Task: estimate the HSE06@PBE result for tetragonal GaPO4 (I-4).
Answer: calculated VBM–CBM gap 6.75 eV
Experimentally, GaPO4 (P3121) has a band gap of 7.1 eV.

Q: What does PBEsol give for tetragonal HfCa2GeO6 (P4/mmm) (on the lattice of Ca2TiGeO6)?
A: The calculated VBM–CBM gap is 3.44 eV.

Q: What does HSE06 give for ScInN2 (C2/m)?
A: The calculated VBM–CBM gap is 2.60 eV.

Q: What does HSE06 give for tetragonal Sr6CN2S (P4/mmm)?
A: The calculated VBM–CBM gap is 0.51 eV.

Q: What does HSE06 give for tetragonal Li3PO4 (I4/mmm)?
A: The calculated VBM–CBM gap is 4.36 eV.
As measured, Li3PO4 (Pnma) has an optical gap of 8.37 eV (single crystal, 78 K, optical absorption edge at K = 100 cm-1).

Task: estimate the HSE06@PBE result for an ultrathin sheet of GaIn3Se3S.
Answer: calculated VBM–CBM gap 2.21 eV

Task: estimate the PBEsol result for fluorite CdF2 (Fm-3m).
Answer: calculated VBM–CBM gap 2.89 eV
Experimentally, it has a band gap of 8.0 eV (approximate value).

Task: estimate the HSE06 result for NaCl-type GaN.
Answer: calculated VBM–CBM gap 1.87 eV
In the lab, GaN (2H, P63mc) shows a band gap of 3.44 eV (direct).

Task: estimate the LAK result for GeCP2H5I3 (Amm2) (on the lattice of SnCP2H5I3).
Answer: calculated VBM–CBM gap 1.36 eV

Q: What does PBE+D4 give for trigonal BAlAsBi (P3m1)?
A: The calculated VBM–CBM gap is 0.28 eV.

Task: estimate the LDA result for an ultrathin sheet of WSSe.
Answer: calculated VBM–CBM gap 1.83 eV

Q: What does rev-vdW-DF2 give for trigonal Al2LuLaO6 (P-3m1) (at 12 GPa)?
A: The calculated VBM–CBM gap is 3.62 eV.

Q: What does HSE06 give for pretulite (ScPO4) (+1% biaxial strain in the (001) plane)?
A: The calculated VBM–CBM gap is 6.68 eV.
Experiment gives unstrained ScPO4 (I41/amd) an optical gap of 7.0 eV (single crystal, excitonic).

Q: What does PBE give for orthorhombic Ti3HfO8 (C222) (+4.5% biaxial strain in the (010) plane, other dimensions held)?
A: The calculated VBM–CBM gap is 2.05 eV.

Task: estimate the PBEsol result for hexagonal AuLuGe (P63mc) (-0.5% uniaxial strain along [0001]).
Answer: calculated VBM–CBM gap 0.00 eV

Task: estimate the PBE result for cubic CsGeCl3 (Pm-3m).
Answer: calculated VBM–CBM gap 0.65 eV